DFT results

Compound	Space group	Case	Theory	Remark	Result	measured
Heusler Ni2MnIn	-	-	PBE	-	lattice constant a 6.062 Å	a = 6.071 Å (L2_1, X-ray diffraction)
trigonal In2AsSb	P3m1	neutral antimony-on-indium antisite (SbIn) (next to 1 As and 3 Sb), 36-atom supercell	HSEsol	doubtful	net spin moment of the cell 0.004 μB	-
pyrite-type CuSe2	-	-	PBEsol	-	density of states within about 0.4 eV of the Fermi level 0.569 states/eV per atom	-
HfTiC2	R-3m	(10-10) surface, 3.6 Å film	PBEsol	-	mean distance to the nearest neighbour 2.087 Å; distance between the film's outermost nuclei 2.333 Å; shortest distance between two atoms 2.032 Å	-
trigonal Pb3SnGe2P6	P31m	-	LDA	doubtful	hole mass (harmonic mean over directions) 0.375 m_e	-
orthorhombic GaN	Cmc21	carbon substituting for nitrogen (CN), 6.25% C doping, +1.2% biaxial strain in the (11-20) plane	LDA	-	lattice constant a 3.131 Å; lattice constant b 5.531 Å; lattice constant c 5.206 Å; mean distance from the doped site to its 4 nearest neighbours 1.943 Å; change in volume per atom -0.054 %	-
tetragonal TaSi2(001) surface	I4/mmm	thickness t = 4.1 Å	PBE	doubtful: it includes the strain energy of another functional's geometry	surface energy 2.0 J/m2	-
hexagonal Ta2NbN3	P-6	neutral niobium vacancy (VNb), 36-atom supercell	PBEsol	-	density of states within about 0.4 eV of the Fermi level 0.199 states/eV per atom	-
monoclinic Sn7S2Se5(110) surface	C2/m	thickness t = 8.1 Å	r²SCAN	doubtful: it includes the strain energy of another functional's geometry	surface energy 0.2 J/m2	-
half-Heusler ZrCoBi	-	neutral zirconium-on-cobalt antisite (ZrCo), 24-atom supercell	PBE	-	largest spin moment on one atom 0.740 μB	-
alpha-Li2O(111) surface	-	thickness t = 5.3 Å	MS2	-	calculated band gap 3.0 eV	bulk Li2O (Fm-3m): optical gap = 6.6 eV (optical absorption)
BN	P-6m2	sheet, 3 layers	HSE06@PBE	-	electron affinity 0.8 eV	BN (cubic, F-43m): electron affinity = -0.3 eV
trigonal Cd2HgZnS4	P3m1	-	PBEsol	-	lattice constant a 4.040 Å; lattice constant c 13.32 Å	-
Si4Ge3C	P-43m	-	PET-MAD-S 1.6 (machine-learned potential)	-	highest zone-centre vibration of the computed cell 585.0 cm⁻¹; energy of mixing from SiGe and SiC in the F-43m structure 264.3 meV/atom	-
fluorite-type PtSn2	-	neutral tin-on-platinum antisite (SnPt), 24-atom supercell	PBE	-	mean outward shift of the defect site's first shell of neighbours 0.154 Å; largest shift of a host atom 0.154 Å	-
monoclinic CoNi4Si10	C2/m	-	PBE	-	volume 13 Å³/atom	-